[r2SCAN+U] Ac2CoRhO6 [R-3]: mean atomic volume = 12.8 Å^3/atom
[r2SCAN+U] CrLiRb2F6 [#225]: mean atomic volume = 13.6 Å^3/atom
[r2SCAN meta-GGA] CuF3 [R-3c]: mean atomic volume = 11.1 Å^3/atom
[DFT (PBEsol)] NaGaI3Cl [P21/c]: mean atomic volume = 35.9 Å^3/atom
[rev-vdW-DF2] TlPb2S2F [P3m1]: mean atomic volume = 25.1 Å^3/atom
[r2SCAN+rVV10] PbSrI4 [#26]: mean atomic volume = 38.0 Å^3/atom
[r2SCAN meta-GGA] SmLuO3 [P63cm]: mean atomic volume = 15.1 Å^3/atom
[r2SCAN meta-GGA] ScOCl [#59]: mean atomic volume = 19.3 Å^3/atom
[r2SCAN+rVV10] AuZnKCl4 [#5]: mean atomic volume = 26.6 Å^3/atom
[r2SCAN meta-GGA] PbSrCs2F6 [#7]: mean atomic volume = 21.8 Å^3/atom
[r2SCAN+rVV10] CdAgTlSe2 [#156]: mean atomic volume = 26.6 Å^3/atom
[r2SCAN meta-GGA] RuTiH3 [#63]: mean atomic volume = 7.8 Å^3/atom
[DFT (PBEsol)] ordered K0.5Na0.5NbO3 [#146]: mean atomic volume = 12.6 Å^3/atom
[r2SCAN meta-GGA] TcZrNaH6 [#129]: mean atomic volume = 9.4 Å^3/atom
[r2SCAN+rVV10] OsLu2CF2 [#71]: mean atomic volume = 14.0 Å^3/atom
[r2SCAN meta-GGA] double perovskite WCuSr2O6: mean atomic volume = 12.4 Å^3/atom [experimental value: volume = 12.32 Å³/atom (diffraction)]
[r2SCAN meta-GGA] KAuO2 [Pmmm]: mean atomic volume = 16.0 Å^3/atom [experimental value: volume = 15.75 Å³/atom (diffraction)]
[r2SCAN meta-GGA] Ti3O [#162]: mean atomic volume = 13.6 Å^3/atom [experimental value: Ti3O (P-31c): volume = 13.72 Å³/atom (diffraction)]
[DFT (PBEsol)] Al2CoZr6 [#189]: mean atomic volume = 19.5 Å^3/atom
[BEEF-vdW] CaI2O6 [#4]: mean atomic volume = 19.0 Å^3/atom [experimental value: CaI2O6 (P21/c): volume = 15.66 Å³/atom (diffraction)]
[r2SCAN meta-GGA] NaLiNb2N4 [R-3m]: mean atomic volume = 11.2 Å^3/atom
[HSE06 hybrid DFT] antifluorite K2S: mean atomic volume = 34.0 Å^3/atom [experimental value: volume = 33.65 Å³/atom (diffraction)]
[r2SCAN meta-GGA] IrHoGe2 [#71]: mean atomic volume = 18.7 Å^3/atom [experimental value: volume = 18.65 Å³/atom (diffraction)]
[r2SCAN meta-GGA] Mo2InKO8 [#164]: mean atomic volume = 17.7 Å^3/atom [experimental value: Mo2InKO8 (Pnma): volume = 15.81 Å³/atom (diffraction)]
[r2SCAN+rVV10] NaScI2Cl6 [C2/m]: mean atomic volume = 29.6 Å^3/atom
[r2SCAN meta-GGA] In2Na [#74]: mean atomic volume = 27.2 Å^3/atom
[r2SCAN meta-GGA] RhMgH [#123]: mean atomic volume = 11.0 Å^3/atom
[r2SCAN meta-GGA] hexagonal K2SiF6 [P63mc]: mean atomic volume = 13.8 Å^3/atom [experimental value: volume = 14.16 Å³/atom (diffraction)]
[r2SCAN meta-GGA] RuNaAs [#129]: mean atomic volume = 19.0 Å^3/atom
[DFT (PBEsol)] Rh6CeSi4 [#187]: mean atomic volume = 14.3 Å^3/atom
[r2SCAN meta-GGA] NaC4N3 [#182]: mean atomic volume = 15.0 Å^3/atom
[r2SCAN+rVV10] LuI2Br [P-1]: mean atomic volume = 38.3 Å^3/atom